Simulation summary

[MACE-MPA-0 (machine-learned potential)] W2VGeSi5 (space group Cm, no. 8): bulk elastic modulus = 237 GPa
[MACE-MPA-0 (machine-learned potential)] Pb2ZrTaO6 (space group Fm-3m, no. 225): bulk elastic modulus = 152 GPa
[DFT-PBEsol] Ba3SeTe2 (space group P-6m2, no. 187): bulk elastic modulus = 33 GPa
[MACE-MPA-0 (machine-learned potential)] Hf2VRh (space group P4/mmm, no. 123): bulk elastic modulus = 147 GPa
[DFT-PBEsol] ZrMoN2 (space group P-3m1, no. 164): bulk elastic modulus = 304 GPa
[DFT-PBEsol] CTiO4 (space group F-43m, no. 216): bulk elastic modulus = 139 GPa
[MACE-MPA-0 (machine-learned potential)] TaNb3C2N2 (space group R-3m, no. 166): bulk elastic modulus = 340 GPa
[MACE-MPA-0 (machine-learned potential)] In3Ag5O4 (space group C2/m): bulk elastic modulus = 32 GPa
[DFT-r2SCAN] GaAl3As3P (space group R3m, no. 160): bulk elastic modulus = 79 GPa
[DFT-PBEsol] SnSi4C5 (space group I-4, no. 82): bulk elastic modulus = 202 GPa
[AM05] antifluorite magnesium stannide: bulk elastic modulus = 43 GPa [experiment: bulk modulus 41.3 GPa (single crystal, from measured single-crystal elastic constants)]
[PET-MAD-S 1.6+D3(BJ) (machine-learned potential)] YSc2AlN4 (space group R3m, no. 160): bulk elastic modulus = 197 GPa
[DFT-PBEsol] rubidium tetrafluoroborate (RbBF4) (space group Cmcm, no. 63): bulk elastic modulus = 14 GPa
[SevenNet-l3i5 (machine-learned potential)] ZnMn2Te3 (space group P-3m1) (remark: doubtful: it relaxed to a cell whose proportions differ from the given one's by over 8%): bulk elastic modulus = 44 GPa
[DFT (LDA)] bismuth iodide (BiI3) (space group P-31m, no. 162): bulk elastic modulus = 12 GPa [experiment: BiI3 (trigonal layered R-3): bulk modulus 14 GPa (synchrotron XRD in diamond anvil cell)]
[DFT-PBEsol] KNaGeF6 (space group F-43m): bulk elastic modulus = 36 GPa
[PET-OMat-S (machine-learned potential)] Rh2Co3Al5 (space group P-6m2, no. 187): bulk elastic modulus = 107 GPa
[MACE-MPA-0 (machine-learned potential)] Ni4MnCu3 (space group I4/mmm, no. 139): bulk elastic modulus = 159 GPa
[SevenNet-l3i5 (machine-learned potential)] InGaAl2O6 (space group R3, no. 146): bulk elastic modulus = 194 GPa
[DFT-PBE] cubic germanium monoselenide: bulk elastic modulus = 59 GPa [experiment: GeSe (Pnma): bulk modulus 37.9 GPa]
[PET-OMat-S (machine-learned potential)] Fe2Pt3Mn3 (space group P-4m2, no. 115) (remark: not the ground state): bulk elastic modulus = 97 GPa
[PET-MAD-S 1.6 (machine-learned potential)] L12 LuPd3: bulk elastic modulus = 126 GPa
[PET-OMat-S (machine-learned potential)] MoWCo4 (space group P-6m2, no. 187): bulk elastic modulus = 212 GPa
[PET-OMat-S+D3(BJ) (machine-learned potential)] Ga3P2As (space group Imm2, no. 44), on the lattice of In3P2As: bulk elastic modulus = 20 GPa
[PET-OMAD-S (machine-learned potential)] YZn (space group R-3m, no. 166): bulk elastic modulus = 50 GPa [experiment: YZn (Pm-3m): bulk modulus 62 GPa]
[PET-OMat-S (machine-learned potential)] CdMnS2 (space group Cm): bulk elastic modulus = 56 GPa
[SevenNet-0 (machine-learned potential)] cubic SrSnO3 (space group Pm-3m): bulk elastic modulus = 137 GPa
[DFT-PBE] CdHg5Te6 (space group Pm, no. 6): bulk elastic modulus = 34 GPa
[PET-OMat-S (machine-learned potential)] CdMg2Bi2 (space group P-3m1, no. 164): bulk elastic modulus = 38 GPa
[DFT-r2SCAN] half-Heusler LuPtBi: bulk elastic modulus = 103 GPa
[PET-OMat-S+D3(BJ) (machine-learned potential)] Na2SbNO6 (space group R32, no. 155): bulk elastic modulus = 25 GPa
[DFT-PBE] YScGaN3 (space group P3m1): bulk elastic modulus = 179 GPa